Simulation summary

r2SCAN meta-GGA gives cubic CsRbKBi (F-43m, No. 216) (cell parameters taken from CsRbKSb) an average nearest-neighbor distance of 3.807 Å and a mean distance d_avg of the 8 nearest atoms from the Bi site of 3.807 Å.
optB88-vdW gives cubic Zn4OTe3 (P-43m, No. 215) ((001) plane strained biaxially by +3%, remaining dimensions unchanged) a density of electronic states g(E) within roughly 0.2 eV on either side of the Fermi level of 0.288 states/eV per atom, an energy relative to the unstrained structure of 14.51 meV/atom and a mean biaxial stress (tension positive) of 3.044 GPa.
r²SCAN+D3(BJ) predicts that Ag4Si (I-42m) has a density of electronic states g(E) within roughly 0.2 eV on either side of the Fermi level of 0.111 states/eV per atom.
GGA-PBEsol predicts that orthorhombic Ta4WMoPt2 (Amm2, No. 38) has a Debye characteristic temperature from elastic data of 280.3 K.
PET-OMAD-S (machine-learned potential) predicts that TaCr2 (Fd-3m) (-1% uniaxial strain along [111]) has a mean atomic volume of 13.4 Å³/atom. Experimentally, unstrained TaCr2 (P63/mmc) has a volume of 14.11 Å³/atom (diffraction).
LAK gives tetragonal Pd2InSn (P4/mmm, No. 123) a mean atomic volume of 19.4 Å³/atom.
r²SCAN+D3(BJ) predicts that monoclinic Zr4P2Se3S (Pm, No. 6) has a mean nearest-neighbour (NN) distance of sulfur for a coordination number of 3 of 2.568 Å and a mean nearest-neighbour (NN) distance of selenium for a coordination number of 3 of 2.686 Å.
GGA-PBEsol predicts that tetragonal Li2AgSO4F (P-42m, No. 111) (remark: doubtful: the cell and its end members may not have kept one structure) has a mixing enthalpy with respect to P-43m Ag3SO4F and P-43m Li3SO4F of 39.55 meV/atom.
GGA-PBEsol gives Na3Eu2BiS6 (C2/m) a mean atomic volume of 23.2 Å³/atom.
GGA-PBEsol gives tetragonal YGaO2S (P4mm, No. 99) a mean atomic volume of 15.2 Å³/atom.
GGA-PBEsol gives trigonal K2RuO2F (P-3m1, No. 164) a bulk modulus K of 94 GPa.
HSE06 hybrid DFT gives monoclinic In2AlGaP2Sb2 (Cm, No. 8) (-1.6% isotropic strain within the (010) plane) a largest Sb–ligand distance in the first coordination shell of 2.800 Å and an out-of-plane strain normal to (010) of 1.032 %.
HSE06 hybrid DFT predicts that orthorhombic RbCa2Cl5 (Immm, No. 71) (under +2.4% shear between [010] and [100]) (remark: without LO-TO splitting) has a top zone-centre optical mode of 245 cm^-1.
r²SCAN+rVV10 predicts that trigonal Mg2HgZn3Se6 (P3m1, No. 156) has a hole effective mass mh* harmonically averaged over directions of 0.370 m₀.
MACE-MPA-0 (machine-learned potential) gives tetragonal Ag2ZnGeTe4 (I-4, No. 82) a mean atomic volume of 31.7 Å³/atom.
PET-OMat-S (machine-learned potential) predicts that trigonal Rb2PbCl6 (P-3m1, No. 164) has a mean atomic volume of 33.5 Å³/atom. Experimentally, Rb2PbCl6 (Fm-3m) has a volume of 29.63 Å³/atom (diffraction).